Computed values

SnPb3Te4 in R3m, rhombohedral was studied in GFN1-xTB (tight binding), where its volume equals 29 Å^3/atom.

Within PBEsol, Co2Pd2GeSi3 in Pm, monoclinic is found to have a volume of 13 Å^3/atom.

half-Heusler ZrNiGe was studied in PET-OMat-S (machine-learned potential), where its volume equals 17 Å^3/atom.

Within PBE, GdScO3 in P3m1, trigonal (SL with (m, n) = (1, 1)) is found to have a volume of 13 Å^3/atom. Experiment gives GdScO3 (Pnma) a volume of 12.47 Å³/atom (diffraction).

MoO3 in P4/nmm, tetragonal was studied in PET-OMAD-S (machine-learned potential), where its volume equals 14 Å^3/atom. Measurements on MoO3 (Pnma) find a volume of 12.69 Å³/atom (diffraction).

Ga4SbPAs2 in Pm, monoclinic (SL with (m, n) = (1, 1)) was studied in PBEsol, where its volume equals 23 Å^3/atom.

Within PBE, Ba2SnPbAs2I2 in Pmm2, orthorhombic (SL with (m, n) = (1, 1)) is found to have a volume of 51 Å^3/atom.

Within PET-MAD-S 1.6+D3(BJ) (machine-learned potential), HfZrS2Se2 in P3m1, trigonal (SL with (m, n) = (1, 1)) is found to have a volume of 24 Å^3/atom.

Within MACE-MPA-0 (machine-learned potential), AlFe2 in Fd-3m, cubic is found to have a volume of 13 Å^3/atom.

Within PBE, LaPtSi in I4_1md, tetragonal is found to have a volume of 22 Å^3/atom.

Within PBEsol, HfZrCr2C2N2 in P3m1 (1 + 1 superlattice) (remark: not the ground state) is found to have a volume of 11 Å^3/atom.

Within PBEsol, Zn2SeS in Pmn2_1, orthorhombic is found to have a volume of 21 Å^3/atom.

rock-salt MgSe in Fm-3m, cubic was studied in r2SCAN, where its volume equals 20 Å^3/atom.

Within PBE+D3(BJ), 1T-TiS2 is found to have a volume of 18 Å^3/atom. Measurements on TiS2 (P-3m1) find a volume of 19.14 Å³/atom (diffraction).

CdHgSe2 in P3m1 (4 + 4 superlattice) was studied in PBEsol, where its volume equals 29 Å^3/atom.

CdAg in P-6m2, hexagonal (SL with (m, n) = (3, 3)) was studied in PET-MAD-S 1.6 (machine-learned potential), where its volume equals 19 Å^3/atom. Measurements on CdAg (Pm-3m) find a volume of 18.46 Å³/atom (diffraction).